{"formula": "CsGeBiCl6", "sg": "P312", "case": "constrained to the CsGeBiBr6 lattice", "xc": "PET-OMAD-S (machine-learned potential)", "bulk modulus [GPa]": 5}
{"formula": "B2 FeRh", "xc": "DFT-r2SCAN", "bulk modulus [GPa]": 221}
{"formula": "hP12-WB2", "xc": "DFT-r2SCAN", "bulk modulus [GPa]": 337, "experiment": "bulk modulus 349 GPa (powder, ultrasonic)"}
{"formula": "PtSeO4", "sg": "Cmcm", "xc": "CHGNet 0.3.0 (machine-learned potential)", "remark": "doubtful: the cell is unstable against strain in DFT", "bulk modulus [GPa]": 93}
{"formula": "In3AlNP3", "sg": "Amm2", "case": "constrained to the Ga3AlNP3 lattice", "xc": "GFN1-xTB (tight binding)", "remark": "doubtful: this method may have relaxed the cell to another structure than the given one", "bulk modulus [GPa]": 69}
{"formula": "LaLuCu2O4", "sg": "P-3m1", "xc": "DFT-HSE06", "bulk modulus [GPa]": 116}
{"formula": "MgTiBr6", "sg": "R-3", "xc": "DFT-r2SCAN", "bulk modulus [GPa]": 26}
{"formula": "K2ZnSnSe4", "sg": "I-42m", "xc": "DFT-PBEsol", "bulk modulus [GPa]": 24}